Q: What does DFT-r2SCAN give for the (10-10) surface of CaAs (P-62m) (11.3 Å film)?
A: The mean distance to the nearest neighbour is 2.797 Å, the distance between the film's outermost nuclei is 9.062 Å and the shortest distance between two atoms is 2.484 Å.

Q: What does optB88-vdW give for the Pd$_{6}$Sb$_{2}$P(10$\bar{1}$0) surface (P$\bar{6}$2m) (film 6.0 angstroms in thickness) (remark: doubtful: it includes the strain energy of another functional's geometry)?
A: The surface energy is 0.8 J/m².

Task: estimate the DFT-r2SCAN result for Sr$_{3}$CaZr$_{4}$N$_{8}$ (C2/m).
Answer: formation energy -1.3 eV per atom

Q: What does vdW-DF-cx give for Zn3AsPO8 (P1)?
A: The hole mass (harmonic mean over directions) is 2.224 m_e.

Q: What does DFT-r2SCAN give for neutral Zn on the Mg site ($\mathrm{Zn_{Mg}}$) (site 2 of 3) in Mg$_{3}$ZnO$_{4}$ (C2/m) (32 atoms/cell)?
A: The mean outward shift of the defect site's first shell of neighbours is 0.021 Å and the largest shift of a host atom is 0.041 Å.

Task: estimate the BEEF-vdW result for a neutral Ga vacancy (14-fold site) in Co5Ga3 (Cmmm) (32-atom cell).
Answer: density of states within about 0.4 eV of the Fermi level 1.048 states/eV per atom, spin polarisation near the Fermi level -47.29 %, net spin moment of the cell 18.83 μB and largest spin moment on one atom 1.855 μB

Q: What does DFT-HSE06 give for a Si dopant on a Sb site ($\mathrm{Si_{Sb}}$) in IrSbTe (P2$_{1}$3) (1 out of 8) (remark: doubtful: it includes the strain energy of another functional's geometry)?
A: The substitution energy is 1.2 eV.

Q: What does SCAN+rVV10 give for the (100) surface of Sr4Sb2O (I4mm) (7.4 Å film)?
A: The work function is 3.2 eV.

Q: What does DFT-r2SCAN give for Ga substituting for In in MgAgCuIn (F-43m) (1 in 8)?
A: The density of states within about 0.4 eV of the Fermi level is 0.215 states/eV per atom.

Q: What does CAM-B3LYP+SOC give for a Se dopant on a S site ($\mathrm{Se_{S}}$) (next to 4 Cd and 2 Mg) in MgCdS$_{2}$ (Pmmn) (1 out of 16)?
A: The computed widest gap near the Fermi level is 4.659 eV and the computed gap between filled and empty levels is 4.659 eV.

Q: What does HISS give for a neutral vacant Ag site ($\mathrm{Va_{Ag}}$) in Y$_{3}$Ag$_{2}$Si$_{4}$ (C2/m) (27 atoms/cell)?
A: The density of states within about 0.4 eV of the Fermi level is 0.260 states/eV per atom.

Task: estimate the DFT-r2SCAN result for tetragonal strontium tin oxide (I4/mcm).
Answer: volume 13 Å³ per atom
As measured, SrSnO3 (Pnma) has a volume of 13.07 Å³/atom (diffraction).

Q: What does DFT-r2SCAN give for a Ca dopant on an Y site ($\mathrm{Ca_{Y}}$) in ThSi2-type yttrium disilicide (1 out of 10)?
A: The density of states within about 0.4 eV of the Fermi level is 0.413 states/eV per atom.

Q: What does DFT-r2SCAN give for the (10-10) surface of Sc6Zr2Ag (P-62m) (14.6 Å film)?
A: The surface energy is 1.6 J/m².

Q: What does DFT-PBEsol give for Ni substituting for Ga in wurtzite GaP (P63mc) (1 in 18) (remark: doubtful)?
A: The substitution energy is 1.4 eV.

Task: estimate the DFT-PBEsol result for a W dopant on an Al site ($\mathrm{W_{Al}}$) in fluorite-type gold dialuminide (1 out of 16).
Answer: density of states within about 0.4 eV of the Fermi level 0.273 states/eV per atom